Ga₄Cl₇ [R3̄m]; rev-vdW-DF2; hole conductivity effective mass (directional harmonic mean): 2.559 mₑ
Al₂B₂N₃P [Pmm2]; GW (G0W0@PBE); computed band-gap energy: 2.41 eV
ScInYN₃ [P3̄m1]; PET-OMAD-S (machine-learned potential); Voigt–Reuss–Hill shear modulus: 109.5 GPa; modulus of elasticity (Hill average): 271.5 GPa; elastic stiffness c11: 333.8 GPa; elastic stiffness c12: 101.8 GPa; elastic stiffness c13: 90.19 GPa; elastic stiffness c33: 330.8 GPa
NaAuRe₂O₈ [I4̄], at a pressure of 1.5 GPa; DFT-PBE; CBM effective mass: 0.75 mₑ
In₂Ga₃AlN₆ [Cm], +1.5% (100) biaxial strain; DFT-PBEsol; computed band-gap energy: 0.61 eV
Mo4GaSe8 [F-43m], +0.5% biaxial strain in the (111) plane; DFT-PBEsol (remark: doubtful: the cells may differ in a second way, such as a distortion that only some of them made, so their differences needn't come from the stated change); V/N: 19.9 A^3/atom; vs experiment: unstrained Mo4GaSe8 (F-43m): volume = 20.17 Å³/atom (diffraction)
Sc₂YAlN₄ [Pmmm], at a pressure of 5 GPa; SCAN; computed band-gap energy: 0.59 eV
YRe₂SiC [Cmcm]; revPBE; N(E) within ~0.2 eV of EF: 0.434 states/eV per atom
Sn3Ge5 [P-43m]; SCAN; N(E) within ~0.2 eV of EF: 0.043 states/eV per atom
ordered In₀.₅Ga₀.₅S [P6̄m2]; rSCAN (remark: doubtful: it includes the strain energy of another functional's geometry); formation energy: -0.73 eV atom⁻¹
Hf₂TiO₆ [P3̄m1], in the Hf₂ZrO₆ lattice; optB88-vdW; hole conductivity effective mass (directional harmonic mean): 0.724 mₑ
GeSi₂O₆ [C222], +0.8% uniaxial deformation along [001]; DFT-PBEsol; strain energy: 0.217 meV/atom; uniaxial normal stress (compression negative): 0.599 GPa
ordered Ta₀.₆Nb₀.₄C [C2/m]; MACE-MPA-0 (machine-learned potential); formation energy: -0.61 eV atom⁻¹
TiMoS2Se2 [P-6m2]; DFT-PBE; N(E) within ~0.2 eV of EF: 0.385 states/eV per atom
MnIn₂O₄ [Fd3̄m], +1.5% (001) biaxial strain; PET-OMat-S (machine-learned potential); V/N: 14.0 A^3/atom
Y₃Sc₂AlN₆ [P3m1]; PET-OMAD-S (machine-learned potential); V/N: 12.2 A^3/atom
In7AlAs6Sb2 [Pm]; PET-OMat-S (machine-learned potential) (remark: without LO-TO splitting); highest-frequency Γ mode without LO–TO splitting: 314 cm-1
selenium (Se) [C2/m]; DFT (r2SCAN) (remark: doubtful: the k-mesh, or the interpolation on it, may be too coarse); N(E) within ~0.2 eV of EF: 0.115 states/eV per atom; mean Fermi speed: 5.897 10⁵ m/s
SrCaTi₂O₆ [I4̄2m]; SevenNet-l3i5 (machine-learned potential); formation energy: -3.13 eV atom⁻¹
Sr₃CrN₃ [P6₃/m]; SevenNet-l3i5 (machine-learned potential) (remark: doubtful: it relaxed to a cell whose proportions differ from the given one's by over 8%); V/N: 21.7 A^3/atom
HfVMn [Imma], -1% uniaxial deformation along [001]; DFT-PBE; N(E) within ~0.2 eV of EF: 0.678 states/eV per atom; strain energy: 0.756 meV/atom; uniaxial normal stress (compression negative): -1.550 GPa
Fe2CoNi [Pmm2]; DFT-PBEsol; formation energy: 0.01 eV atom⁻¹
ordered Ge₀.₁Si₀.₉ [I4̄]; DFT (r2SCAN); computed direct band gap: 1.496 eV
TiMoN₂ [P6̄m2]; PET-MAD-S 1.6 (machine-learned potential); formation energy: -1.15 eV atom⁻¹
SrFeCO₂ [P4/mmm], -0.75% uniaxial deformation along [001]; CHGNet 0.3.0 (machine-learned potential); strain energy: 0.424 meV/atom; uniaxial normal stress (compression negative): -2.226 GPa
zinc blende Si₀.₅Ge₀.₅; r2SCAN+rVV10; Voigt–Reuss–Hill shear modulus: 63.78 GPa; modulus of elasticity (Hill average): 153.6 GPa; elastic stiffness c11: 150.4 GPa; elastic stiffness c12: 54.40 GPa; elastic stiffness c44: 77.14 GPa
CuAu-ordered InGaSb2 [P-4m2]; LAK; V/N: 34.1 A^3/atom
PbAl₂TiO₆ [P3̄m1]; DFT-PBE; N(E) within ~0.2 eV of EF: 0.410 states/eV per atom; spin polarisation near the Fermi level: 50.47 %
Li2BrI [R3m]; B3LYP; computed band-gap energy: 5.49 eV
RbBr₂F [P4/mmm]; DFT-PBEsol; CBM effective mass: 0.35 mₑ
GePbCSn [P3m1]; DFT-PBE; N(E) within ~0.2 eV of EF: 0.501 states/eV per atom; mean Fermi speed: 6.608 10⁵ m/s
Hf₃ZrTi₂N₆ [Pm], -1.5% (001) biaxial strain; PET-OMAD-S (machine-learned potential); strain energy: 6.236 meV/atom; ⟨σ∥⟩ (tension positive): -6.206 GPa